{"formula": "Ba2HfZrO6", "sg": "P4/mmm, #123", "xc": "r²SCAN", "remark": "doubtful", "orientationally averaged effective hole mass (harmonic average) [m_e]": 1.261}
{"formula": "MnNbAs2(10-10)", "sg": "P-3m1, #164", "case": "d_slab = 12.4 Å", "xc": "PBE", "mean nearest-neighbour (NN) spacing [Å]": 2.516, "film thickness t from the outermost nuclear positions [Å]": 11.57, "closest atom–atom distance [Å]": 2.477}
{"formula": "TaMoS4", "sg": "P-3m1, #164", "case": "bismuth replacing sulfur (site 1 of 4), substitution level 1/24", "xc": "PBE+D3(BJ)", "energy of substitution [eV]": 1.8}
{"formula": "Ga2AlPAs2", "sg": "P3m1, #156", "xc": "WC", "theoretical maximum gap around the Fermi energy [eV]": 0.947, "theoretical occupied-unoccupied gap [eV]": 0.947}
{"formula": "ZrPtSi", "sg": "Pnma", "case": "(001) surface, 15.1 Å film", "xc": "PBEsol", "mean nearest-neighbour (NN) spacing [Å]": 2.556, "film thickness t from the outermost nuclear positions [Å]": 13.72, "closest atom–atom distance [Å]": 2.416}
{"formula": "ordered Si0.5Ge0.5O2(110)", "sg": "C222_1, #20", "case": "d_slab = 15.0 Å", "xc": "HSE06", "theoretical band gap [eV]": 5.9}
{"formula": "HfZrN2Cl2", "sg": "R3m, #160", "case": "2D sheet, 3L", "xc": "PBE+D3(BJ)", "theoretical min. direct gap [eV]": 2.272}
{"formula": "SnPtTeSSe2", "case": "neutral tin-on-tellurium antisite in a sheet, 36-atom supercell", "xc": "HSE06", "remark": "doubtful", "E_vac − E_VBM [eV]": 5.4}
{"formula": "CoCuAl4", "sg": "P4/mmm, #123", "case": "neutral cobalt-on-aluminum antisite, 24-atom host supercell, chemical potentials taken from the elemental phases", "xc": "PBEsol", "defect formation enthalpy ΔHf [eV]": 0.2}
{"formula": "indium monosulfide (InS)", "sg": "C2/m, #12", "case": "2D sheet, 3L", "xc": "PBE+D3(BJ)", "electron affinity (EA) [eV]": 4.0}
{"formula": "SnZnTe2", "sg": "R3m, #160", "case": "2D sheet, 2L", "xc": "PBE0@PBE", "theoretical min. direct gap [eV]": 1.741}
{"formula": "W2SeTe3", "sg": "P3m1", "xc": "r²SCANh", "theoretical maximum gap around the Fermi energy [eV]": 1.201, "theoretical occupied-unoccupied gap [eV]": 1.201}
{"formula": "YScSiO5", "sg": "C2, #5", "xc": "HSEsol", "theoretical maximum gap around the Fermi energy [eV]": 6.329, "theoretical occupied-unoccupied gap [eV]": 6.329}
{"formula": "wurtzite gallium(III) phosphide(11-20)", "case": "d_slab = 5.8 Å", "xc": "PBE", "theoretical min. direct gap [eV]": 1.519, "lab value": "GaP (P63mc): band gap 2.19 eV (nanostructure, film, 10 K, photoluminescence excitation)"}
{"formula": "Pd2InSb", "sg": "Pmn2_1, #31", "xc": "PBEsol", "DOS within ~0.2 eV of EF [states/eV per atom]": 0.270}
{"formula": "Ag7Cu6Al", "sg": "Pm, #6", "case": "neutral copper-site vacancy (site 6 of 6), 28-atom supercell", "xc": "PBEsol", "DOS within ~0.4 eV of EF [states/eV per atom]": 0.294}
{"formula": "HfZrCN", "sg": "R3m, #160", "case": "bismuth replacing zirconium, Bi doping level: 14.3%", "xc": "revPBE", "DOS within ~0.4 eV of EF [states/eV per atom]": 0.234}
{"formula": "MoTe4Br", "sg": "P-1, #2", "xc": "r²SCAN+rVV10", "ΔEf [eV per atom]": -0.3}
{"formula": "Pt3NiS4", "sg": "Pmmm, #47", "xc": "SevenNet-0 (machine-learned potential)", "VRH shear modulus G [GPa]": 21.05, "Hill-averaged Young's modulus [GPa]": 59.55, "isotropic Poisson ratio (VRH)": 0.414, "polycrystalline longitudinal elastic wave velocity vl [km s⁻¹]": 4.061, "transverse wave speed cT in a polycrystalline solid [km s⁻¹]": 1.554, "θD from the mean sound velocity [K]": 198.8}
{"formula": "wurtzite zinc(II) oxide(10-10)", "case": "d_slab = 11.4 Å", "xc": "PBE0@PBE", "E_vac − E_VBM [eV]": 7.8, "lab value": "ionisation energy 8 eV ((10-10) face)"}
{"formula": "YCuCoP2", "sg": "I-4m2", "xc": "MACE-MPA-0 (machine-learned potential)", "mean atomic volume [Å³ per atom]": 14}
{"formula": "MoVS4", "sg": "P-6m2", "xc": "r²SCAN", "DOS within ~0.4 eV of EF [states/eV per atom]": 0.157, "near-EF spin polarization [%]": -36.37, "maximum site-projected spin moment [Bohr magnetons]": 0.849}
{"formula": "NbWMo2S8", "sg": "Pmm2, #25", "case": "neutral interstitial lithium, 24-atom supercell", "xc": "GFN1-xTB (tight binding)", "remark": "doubtful: the cells may differ in a second way, such as a distortion that only some of them made, so their differences needn't come from the stated change", "DOS within ~0.4 eV of EF [states/eV per atom]": 0.325}
{"formula": "SnPbSi4Ge6", "sg": "C222", "xc": "PBE", "mean nearest-neighbour (NN) distance of lead for a coordination number of 4 [Å]": 2.691}
{"formula": "Tl2VCS(11-20)", "sg": "P-6m2, #187", "case": "d_slab = 5.2 Å", "xc": "r²SCAN", "electron affinity (EA) [eV]": 3.4}
{"formula": "LaBi2FeO6", "sg": "R3, #146", "case": "neutral iron-on-bismuth antisite (site 1 of 2), 30-atom supercell", "xc": "HSE06", "theoretical maximum gap around the Fermi energy [eV]": 2.198, "theoretical occupied-unoccupied gap [eV]": 2.198, "total spin moment ms of the cell [Bohr magnetons]": 20, "maximum site-projected spin moment [Bohr magnetons]": 4.207}
{"formula": "TaSiC2(11-20)", "sg": "R3m, #160", "case": "d_slab = 9.6 Å", "xc": "PBE", "work function Φ [eV]": 3.8}
{"formula": "anatase-type ZrO2", "sg": "I41/amd", "case": "Hf substituting for Zr, 1 in 18", "xc": "MACE-MPA-0 (machine-learned potential)", "energy of substitution [eV]": -0.7}
{"formula": "Ga4TeSe2S", "sg": "P2/m", "case": "sheet, 1 layer", "xc": "PBE+D3(BJ)", "ΔEf [eV per atom]": -0.5}
{"formula": "ordered W0.5Mo0.5Te2", "sg": "Cm, #8", "xc": "LDA", "remark": "doubtful: it includes the strain energy of another functional's geometry", "ΔEf [eV per atom]": -0.2}
{"formula": "LiGaSSe", "sg": "P3m1, #156", "xc": "MACE-MPA-0 (machine-learned potential)", "mean atomic volume [Å³ per atom]": 18}
{"formula": "VTaC2", "sg": "R-3m, #166", "case": "tungsten replacing tantalum, substitution level 1/7", "xc": "PBE", "energy of substitution [eV]": 1.5}